Computed values

Formula & Symmetry & System & Functional & Remark & Result & observed \\
\hline
Cd2SnO4 & Pbam & +2.4% shear strain between [001] and [010] & PBEsol & - & computed band gap 0.5 eV & - \\
TiPtHg intermetallic & P4/nmm, no. 129 & on the lattice of TiPtAu & HSE06 & - & lowest optical phonon at the zone centre (negative if imaginary) 48.99 cm⁻¹ & - \\
PtGe$_2$ (platinum germanide) & Pnnm, no. 58 & +2% biaxial strain in the (001) plane, other dimensions held & r2SCAN & - & mean distance to the nearest neighbour 2.556 Å; shortest distance from Ge to its first shell of neighbours 2.552 Å; longest distance from Ge to its first shell of neighbours 2.581 Å & - \\
Ba5Sb3P & Cmc21 & - & r2SCAN & doubtful & mean electronic relative permittivity 9.037; long-wavelength refractive index (mean over directions) 3.006 & - \\
SrCaZnTeO$_6$ & Cm, no. 8 & - & PBEsol & doubtful & hole mass (harmonic mean over directions) 1.299 m_e & - \\
In$_2$CF$_2$ & P-3m1, no. 164 & - & HSE06 & - & volume 13 Å³/atom & - \\
V$_2$SbS & R3m, no. 160 & - & PBEsol+DMFT & - & largest lasting moment of a d shell in the paramagnet 0.883 μB; largest instantaneous moment of a d shell 2.125 μB; mass enhancement of the quasiparticles 1.824 & - \\
layered LiMoO$_2$ & R-3m, no. 166 & - & HSE12s & without LO-TO splitting & highest zone-center phonon frequency 699 cm-1 & - \\
Cu2Al2SeS3 & Pm & - & r2SCAN & - & mean electronic relative permittivity 4.317; long-wavelength refractive index (mean over directions) 2.078 & - \\
YMgAl intermetallic & Imma, no. 74 & - & PBEsol & - & formation energy -0.3 eV/atom & - \\
In$_2$AlNAs$_2$ & I-4m2, no. 119 & +0.5% biaxial strain in the (001) plane & PBEsol & - & energy relative to the unstrained cell 0.319 meV/atom; mean in-plane stress, positive in tension 0.510 GPa & - \\
ZrMo$_2$B$_2$ (zirconium molybdenum boride) & I4/mmm, no. 139 & - & TM & - & density of states within about 0.2 eV of the Fermi level 0.339 states/eV per atom & - \\
Ga2S3 & Imm2 & +0.5% biaxial strain in the (001) plane & PBEsol & - & energy relative to the unstrained cell 0.154 meV/atom; mean in-plane stress, positive in tension 0.382 GPa & - \\
Ru$_3$WO$_8$ (ruthenium tungsten oxide) & Immm, no. 71 & - & r2SCAN & - & density 7.934 g/cm³; mean distance to the nearest neighbour 1.923 Å; lattice constant a 5.820 Å; lattice constant b 6.584 Å; lattice constant c 6.719 Å; mean distance from Ru to its 6 nearest neighbours 2.001 Å & - \\
Mg$_2$Bi$_2$AsP & C2, no. 5 & - & HSE06 & - & volume 27 Å³/atom & - \\
fergusonite LaNbO4 & C2/c & +2% biaxial strain in the (010) plane, other dimensions held & optB86b-vdW & - & computed band gap 3.8 eV & LaNbO4 (C2/c): optical gap 4.35 eV (from a fit that allows for excitons, at an unstated temperature, by diffuse reflectance, on a powder) \\